Calculated properties

| formula | symmetry | case | experiment | functional | remark | result |
|---|---|---|---|---|---|---|
| trigonal Zr2HfN3 | P-3m1, No. 164 | with the lattice vectors of Zr2TiN3 | - | PBEsol | - | resistivity at 300 K 9 μΩ cm |
| tetragonal SrZnPF | P4/nmm, No. 129 | - | volume 18.31 Å³/atom (diffraction) | PBE | - | volume 19 Å³ per atom |
| β-MoB | - | - | MoB (I41/amd): volume 10.23 Å³/atom (diffraction) | r2SCAN | - | volume 10 Å³ per atom |
| CuAu-ordered GaAlAs2 | - | +2.4% biaxial (110) strain at constant perpendicular cell length | - | PBEsol | - | energy relative to the unstrained cell 12.46 meV/atom; mean in-plane stress, positive in tension 3.478 GPa |
| rock-salt CsF | Fm-3m | - | volume 27.11 Å³/atom (diffraction) | PBE | - | volume 28 Å³ per atom |
| InP | - | under biaxial strain of -1.5% in the (001) plane | unstrained InP (zincblende, F-43m): bulk modulus 72.3 GPa (300 K, derived from measured elastic stiffnesses) | PBEsol | - | bulk modulus 71 GPa |
| trigonal AuAg2Sn | P-3m1, No. 164 | - | - | PET-MAD-S 1.6 (machine-learned potential) | - | elastic constant C44 22.31 GPa; Poisson's ratio (Hill average) 0.399; longitudinal speed of sound in a polycrystal 3.136 km/s; transverse speed of sound in a polycrystal 1.286 km/s; elastic Debye temperature 161.2 K |
| half-Heusler ScAuSn | - | - | - | GW (G0W0@PBE) | - | calculated band gap 0.2 eV |
| LaCu2 | P6/mmm | - | - | PBEsol | - | density of states within about 0.2 eV of the Fermi level 0.613 states/eV per atom; mean Fermi velocity 5.371 10⁵ m/s; shear modulus (Hill average) 19.81 GPa; Young's modulus (Hill average) 54.61 GPa; elastic constant C11 117.7 GPa; elastic constant C12 85.62 GPa |
| trigonal MgZnO2 | P3m1, No. 156 | - | - | revPBE | - | lowest optical phonon at the zone centre (negative if imaginary) 132.8 cm⁻¹ |
| tetragonal Hf2Pd | I4/mmm, No. 139 | under biaxial strain of -0.5% in the (001) plane | - | r2SCAN | - | lowest optical phonon at the zone centre (negative if imaginary) 112.4 cm⁻¹ |
| NbTa | Pm-3m | - | - | PET-OMat-S (machine-learned potential) | without LO-TO splitting | top optical phonon 191 cm⁻¹ |
| trigonal Ga3N2As | P3m1, No. 156 | - | - | LDA | - | density of states within about 0.2 eV of the Fermi level 0.139 states/eV per atom |
| B2 MgAg | - | - | volume 18.16 Å³/atom (diffraction) | r2SCAN | - | volume 18 Å³ per atom |
| tetragonal TaTiC2 | P4/mmm, No. 123 | - | - | PBEsol | - | bulk modulus 308 GPa |
| tetragonal TiSiC2 | P-4m2, No. 115 | - | - | MACE-MPA-0 (machine-learned potential) | - | volume 12 Å³ per atom |
| rocksalt SnSb | Fm-3m, No. 225 | - | density 6.94 g/cm³ (B1), a = 6.13 Å (NaCl type) | PBEsol | - | density 7.081 g/cm³; mean distance to the nearest neighbour 3.044 Å; lattice constant a 6.087 Å; mean distance from the Sb site to its 6 nearest neighbours 3.044 Å |
| zincblende SiGe | F-43m, No. 216 | pressure: 2 GPa | - | PET-OMat-S (machine-learned potential) | - | mean lattice thermal conductivity at 300 K 119.1 W/(m K); mean lattice thermal conductivity at 300 K with a single isotope of each element 163.1 W/(m K) |
| ruarsite (RuAsS) | - | - | - | HSE06 | - | calculated smallest direct gap 2.028 eV |
| trigonal In3STe2 | P-3m1, No. 164 | - | - | PBE | - | density of states within about 0.2 eV of the Fermi level 0.454 states/eV per atom |
| w-BN | - | pressure: 2.5 GPa | - | PBE | - | hole mass (harmonic mean over directions) 0.696 m_e |
| trigonal CoCuAl3 | P3m1, No. 156 | - | - | r2SCAN | - | energy of formation -0.4 eV per atom |
| tetragonal GaAlP2 | P-4m2, No. 115 | under biaxial strain of +1.2% in the (110) plane | - | r2SCAN | - | hole mass (harmonic mean over directions) 0.284 m_e; energy relative to the unstrained cell 2.385 meV/atom; mean in-plane stress, positive in tension 1.710 GPa |
| Al2NP | R3m | - | - | LDA | - | bulk modulus 118 GPa |